## C10H14O5 (space group P-1)
HSE06 results
computed direct band gap: 4.57 eV
computed band gap with SOC: 4.43 eV

## IrNaRbCl₆ (space group P312)
HSE06 results
computed direct band gap: 1.41 eV

## WMoSe4 (space group P-6m2)
HSE06 results
computed direct band gap: 1.67 eV
computed band gap with SOC: 1.30 eV
computed smallest direct gap including spin–orbit coupling (SOC): 1.36 eV
lab value: Mo0.5W0.5Se2 (monolayer, P63/mmc): optical gap 1.65 eV (monolayer, 12 K, photoluminescence); WMoSe4 (alloy, P63/mmc): smallest direct gap 1.56 eV (optical absorption at room temperature)

## C₁₂H₁₀CuIN₄ (space group P1̄)
HSE06 results
computed direct band gap: 3.35 eV
computed band gap with SOC: 3.30 eV
computed smallest direct gap including spin–orbit coupling (SOC): 3.32 eV

## TaLiO₃ (space group P1̄)
HSE06 results
computed direct band gap: 5.98 eV
computed band gap with SOC: 5.90 eV
computed smallest direct gap including spin–orbit coupling (SOC): 5.96 eV
lab value: TaLiO3 (R3c): smallest direct gap 4.9 eV (298 K), band gap 4.7 eV

## CdPbO₃ (space group Pnma)
r²SCAN results
computed direct band gap: 0.19 eV
computed band gap with SOC: 0.18 eV

## Fe₂KRbSe₄ (space group C2)
HSE06 results
computed direct band gap: 2.24 eV

## CoCaTeO₆ (space group C2)
r2SCAN+U results
computed direct band gap: 1.68 eV
computed band gap with SOC: 1.66 eV

## PuCuSrSe₃ (space group Cmcm)
HSE06 results
computed direct band gap: 1.39 eV

## C₆H₄N₆ (space group P2₁/c)
HSE06 results
computed direct band gap: 3.93 eV
computed band gap with SOC: 3.93 eV

## MgBa₂B₂S₆ (space group C2/m)
HSE06 results
computed direct band gap: 2.77 eV
computed band gap with SOC: 2.72 eV

## Sr₃TeSe₂ (space group Immm)
HSE06 results
computed direct band gap: 3.11 eV
computed band gap with SOC: 2.49 eV
computed smallest direct gap including spin–orbit coupling (SOC): 2.94 eV

## ZnNaSbSe₃ (space group P2₁/m)
r2SCAN+rVV10 results
computed direct band gap: 1.83 eV
computed band gap with SOC: 1.56 eV

## LaLiSiO₄ (space group P2₁/c)
HSE06 results
computed direct band gap: 6.37 eV
computed band gap with SOC: 6.37 eV

## RbBiSiS4 (space group P21/c)
HSE06 results
computed direct band gap: 2.86 eV
computed band gap with SOC: 2.23 eV
computed smallest direct gap including spin–orbit coupling (SOC): 2.38 eV

## Ba3MgGe2O8 (space group P-3m1)
r²SCAN results
computed direct band gap: 4.98 eV

## W₂AlTlO₈ (space group P3̄m1)
HSE06 results
computed direct band gap: 6.18 eV
computed band gap with SOC: 5.94 eV
computed smallest direct gap including spin–orbit coupling (SOC): 6.04 eV

## gypsum (CaSO₄·2H₂O)
HSE06 results
computed direct band gap: 7.57 eV
computed band gap with SOC: 7.57 eV

## VAgO₃ (space group P2₁/m)
HSE06 results
computed direct band gap: 2.55 eV
computed band gap with SOC: 2.53 eV

## K2NaOI (space group P4/mmm)
HSE06 results
computed direct band gap: 2.58 eV
computed band gap with SOC: 2.56 eV
computed smallest direct gap including spin–orbit coupling (SOC): 2.56 eV

## Cd₂K₂OSe₂ (space group C2/m)
r2SCAN+rVV10 results
computed direct band gap: 1.85 eV

## MoS₂ (space group P6₃/mmc)
HSE06 results
computed direct band gap: 2.17 eV
computed band gap with SOC: 1.75 eV

## IrSbTe (space group P2₁/c)
HSE06 results
computed direct band gap: 1.05 eV
computed band gap with SOC: 0.37 eV
computed smallest direct gap including spin–orbit coupling (SOC): 0.86 eV

## PaAcSi₂O₈ (space group I4̄m2)
HSE06 results
computed direct band gap: 4.30 eV
computed band gap with SOC: 3.93 eV
computed smallest direct gap including spin–orbit coupling (SOC): 3.96 eV

## Ac₃ONSe₂ (space group C2/m)
r2SCAN+rVV10 results
computed direct band gap: 2.14 eV
computed band gap with SOC: 1.88 eV

## CsCeMnSe3 (space group Cmcm)
HSE06 results
computed direct band gap: 3.00 eV

## ScSrBS₄ (space group P2₁/m)
r²SCAN results
computed direct band gap: 1.81 eV

## TaNaCl₆ (space group P2₁/c)
HSE06 results
computed direct band gap: 4.08 eV
computed band gap with SOC: 4.00 eV
computed smallest direct gap including spin–orbit coupling (SOC): 4.02 eV

## CsCmTe₂ (space group P6₃/mmc)
HSE06 results
computed direct band gap: 2.01 eV
computed band gap with SOC: 1.75 eV

## Tl2NbCl6 (space group I4/mmm)
HSE06 results
computed direct band gap: 1.61 eV

## WNaF₅ (space group C2/c)
r2SCAN+U results
computed direct band gap: 2.76 eV
computed band gap with SOC: 2.67 eV

## PaCuBi₂S₆ (space group R3)
HSE06 results
computed direct band gap: 2.35 eV
computed band gap with SOC: 1.41 eV
computed smallest direct gap including spin–orbit coupling (SOC): 1.52 eV